compound  symmetry  case  measured  functional  remark  result
V6PtAl  Pm-3  neutral C interstitial, 32-atom cell, from the pure elements  -  SevenNet-l3i5 (machine-learned potential)  -  formation energy 0.67 eV
YAu4  C2/m  (110) surface, 10.6 Å film  -  hybrid DFT (HSE06)  -  work function 4.63 eV
Au2Zn2In  P4/mbm  -  -  PBEsol+SOC  -  volume 17.4 Å³/atom
orthorhombic molybdenum carbide (Mo<sub>2</sub>C)  Pnnm  (010) surface plane, film thickness 13.0 Å  -  optB88-vdW  -  density of states within about 0.2 eV of the Fermi level 0.653 states/eV per atom
Pd2InSb  P21/c  (001) surface, 9.2 Å film  -  hybrid DFT (HSE06)  -  density of states within about 0.2 eV of the Fermi level 0.295 states/eV per atom
orthorhombic hafnium niobium nitride (HfNbN<sub>2</sub>)  Pbcm  (110) surface plane, film thickness 8.0 Å  -  hybrid DFT (HSE06)  doubtful: it includes the strain energy of another functional's geometry  surface energy 2.49 J/m2
rhombohedral BaMg<sub>2</sub>Au<sub>4</sub>Zn intermetallic  R-3m  Al<sub>Mg</sub> center, 25% Al substitution  -  DFT (r2SCAN)  -  lattice constant a 4.503 Å; lattice constant c 29.34 Å; mean distance from the doped site to its 7 nearest neighbours 2.725 Å; change in volume per atom -1.005 %
tetragonal tantalum gallium phosphide (Ta<sub>4</sub>GaP)  P4/mcc  Zn<sub>Ga</sub> center, 1 out of 4  -  SOGGA  doubtful: it includes the strain energy of another functional's geometry  substitution energy 0.64 eV
orthorhombic Co<sub>5</sub>Pt<sub>6</sub>Cu intermetallic  Cmmm  -  -  DFT (PBEsol)  -  bulk modulus 243 GPa
tetragonal MgY<sub>4</sub>Ag<sub>5</sub> intermetallic  P4/mmm  neutral V<sub>Ag</sub> center (site 3 of 3), 40-atom supercell  -  DFT (r2SCAN)  -  mean outward shift of the defect site's first shell of neighbours -0.043 Å; largest shift of a host atom 0.119 Å
rhombohedral Pt<sub>2</sub>Ag<sub>3</sub> intermetallic  R-3m  Zn<sub>Ag</sub> center (next to 6 Ag and 6 Pt), 1 out of 21  -  DFT (r2SCAN)  -  lattice constant a 2.807 Å; lattice constant c 35.36 Å; mean distance from the doped site to its 12 nearest neighbours 2.796 Å; change in volume per atom -0.572 %
Bi<sub>2</sub>Se<sub>2</sub>Te  -  S<sub>Se</sub> center (3-fold site) in a sheet, 25% S substitution  -  BLYP  doubtful  electron affinity 4.06 eV
Cu8GaGe2  Immm  -  -  DFT-LDA  doubtful: it includes the strain energy of another functional's geometry  formation energy 0.05 eV/atom
BaMg2Au2  I4/mmm  Ag substituting for Au, 1 in 10  -  r2SCAN+rVV10  -  density of states within about 0.4 eV of the Fermi level 0.483 states/eV per atom
orthorhombic CsPSSe<sub>2</sub>  Immm  -  -  DFT (r2SCAN)  -  volume 34.1 Å³/atom
Co4Pd3  Immm  -  -  MEAM (force field)  doubtful: it relaxed to a cell whose proportions differ from the given one's by over 8%  lowest optical phonon at the zone centre (negative if imaginary) 78.99 cm⁻¹
trigonal rubidium cadmium indium iodide (RbCdInI<sub>6</sub>)  P312  -  -  DFT (PBEsol)  -  elastic Debye temperature 86.96 K
tetragonal chromium iron gallium carbide (CrFe<sub>2</sub>GaC)  P4/mmm  neutral V<sub>Cr</sub> center, 30-atom supercell  -  DFT (r2SCAN)  -  density of states within about 0.4 eV of the Fermi level 0.649 states/eV per atom; spin polarisation near the Fermi level -32.33 %; net spin moment of the cell 37.29 μB; largest spin moment on one atom 2.297 μB
quaternary Heusler CrFeCoGe  F-43m  -  saturation moment per atom = 0.7625 μB (polycrystal, 1.8 K, VSM)  BEEF-vdW  -  magnetic moment 0.75 μB/atom
hexagonal YPt<sub>2</sub>Ni<sub>3</sub> intermetallic  P6/mmm  Lu<sub>Y</sub> center, 1 out of 6  -  hybrid DFT (HSE06)  doubtful: it includes the strain energy of another functional's geometry  substitution energy 0.02 eV
NaLi3Ca4Tl4Sn4  P-43m  -  -  DFT (r2SCAN)  -  formation energy -0.45 eV/atom
C15 TiCo2  Fd-3m  Mg substituting for Ti, 1 in 8  -  DFT-LDA  -  density of states within about 0.4 eV of the Fermi level 1.392 states/eV per atom
orthorhombic Sc<sub>5</sub>SbSe<sub>4</sub>  Immm  (010) surface plane, film thickness 9.7 Å  -  DFT-LDA  -  density of states within about 0.2 eV of the Fermi level 0.737 states/eV per atom
Al4B2As3Sb3  Cm  Se substituting for As (next to 1 B), 11.1% Se  -  DFT (r2SCAN)  -  lattice constant a 17.33 Å; lattice constant b 3.992 Å; lattice constant c 8.004 Å; mean distance from the doped site to its nearest neighbour 2.240 Å; change in volume per atom 0.283 %
tetragonal calcium rhodium silicide (CaRh<sub>2</sub>Si<sub>2</sub>)  I4/mmm  (100) surface plane, film thickness 8.1 Å  -  DFT (r2SCAN)  -  density of states within about 0.2 eV of the Fermi level 0.400 states/eV per atom
RhPt4Al5  P4/m  neutral N interstitial, 30-atom cell  -  DFT (r2SCAN)  -  density of states within about 0.4 eV of the Fermi level 0.271 states/eV per atom
triclinic RbSeS<sub>2</sub>  P1  -  -  WC  doubtful: it includes the strain energy of another functional's geometry  formation energy -0.51 eV/atom
monoclinic In<sub>2</sub>PSb  C2  -  -  DFT (r2SCAN)  -  volume 30.1 Å³/atom
rhombohedral Ti<sub>2</sub>Ni<sub>2</sub>Zn<sub>3</sub> intermetallic  R-3m  (10-11) surface plane, film thickness 10.7 Å  -  DFT-LDA  -  density of states within about 0.2 eV of the Fermi level 0.653 states/eV per atom
Ti2TaGe2  P4/mbm  (100) surface, 6.8 Å film  -  hybrid DFT (HSE06)  -  density of states within about 0.2 eV of the Fermi level 0.529 states/eV per atom
TaMo6  R-3  (11-20) surface, 17.6 Å film  -  DFT (r2SCAN)  -  work function 4.25 eV
Zr3MoAl2N2  P3m1  -  -  DFT (PBEsol)  -  bulk modulus 159 GPa